Calculated properties

MACE-MPA-0 (machine-learned potential) run on SrCuInSe₃ [P2₁/m, no. 11] finished: volume per atom = 25.2 Å³ per atom
DFT (r2SCAN) run on Hf3Ge2 [P4/mbm] finished: volume per atom = 18.7 Å³ per atom
r²SCAN+D3(BJ)-ATM run on IrIn₃ [Pnma, no. 62] finished: volume per atom = 20.7 Å³ per atom
HISS run on ordered Nb₃Al₀.₅Ga₀.₅ [Pm3̄, no. 200] finished: volume per atom = 17.0 Å³ per atom
DFT (r2SCAN) run on SrSnO₂ [Pmmn, no. 59] finished: volume per atom = 21.2 Å³ per atom
BEEF-vdW run on RhCo [P4/mmm, no. 123] finished: volume per atom = 13.0 Å³ per atom
DFT (PBEsol) run on Y₃CBi [P4/mbm, no. 127] finished: volume per atom = 22.9 Å³ per atom
PET-OMat-S (machine-learned potential) run on CsK₄CuBi₂ [R3̄m, no. 166] finished: volume per atom = 40.9 Å³ per atom
PET-MAD-S 1.6 (machine-learned potential) run on MoWIr4Al2 [P4/mmm] finished: volume per atom = 14.2 Å³ per atom
HSE12s+SOC run on In₆BiSb₂Se₃ [C2/m, no. 12] finished: volume per atom = 26.8 Å³ per atom
EAM (force field) run on CoPd₂Ni₅ [Immm, no. 71] finished: volume per atom = 12.3 Å³ per atom
SevenNet-l3i5 (machine-learned potential) run on Ba₃Fe₂PbO₉ [P3̄m1, no. 164] finished: volume per atom = 14.2 Å³ per atom
SevenNet-l3i5 (machine-learned potential) run on Rh₃Ni₄ [I4/mmm, no. 139] finished: volume per atom = 12.5 Å³ per atom
PET-OMat-S (machine-learned potential) run on ordered Sn₂.₅Si₀.₅C [Pm, no. 6] finished: volume per atom = 25.0 Å³ per atom
PET-OMAD-S (machine-learned potential) run on Hf₂ZrAlN [Cmc2₁, no. 36] finished: volume per atom = 16.6 Å³ per atom
DFT (PBEsol) run on CaSc₄Ga₅ [P4/mmm, no. 123] finished: volume per atom = 19.1 Å³ per atom
r²SCAN+rVV10 run on NiNbO₄ [C2/m, no. 12] finished: volume per atom = 11.8 Å³ per atom
hybrid DFT (HSE06) run on Sr₂ZnPBi [P2₁/m, no. 11] finished: volume per atom = 31.3 Å³ per atom
HSEsol run on alpha-dititanium trioxide finished: volume per atom = 10.1 Å³ per atom; vs lab value: volume = 10.53 Å³/atom (diffraction)
DFT (r2SCAN) run on ordered YHf₀.₅Zr₀.₅Zn₆ [P6̄m2, no. 187] finished: volume per atom = 16.9 Å³ per atom
DFT (PBEsol) run on ordered PbS₀.₂₅Te₀.₇₅ [P1̄, no. 2] finished: volume per atom = 31.1 Å³ per atom
DFT (PBEsol) run on Zr₆MnBi₂ [P6̄2m, no. 189] finished: volume per atom = 21.4 Å³ per atom
DFT (r2SCAN) run on HfZrTiNi₄P₄ [Pm, no. 6] finished: volume per atom = 14.0 Å³ per atom
DFT (r2SCAN) run on ThCrS₃ [Pnma, no. 62] (remark: not the ground state; doubtful) finished: volume per atom = 20.9 Å³ per atom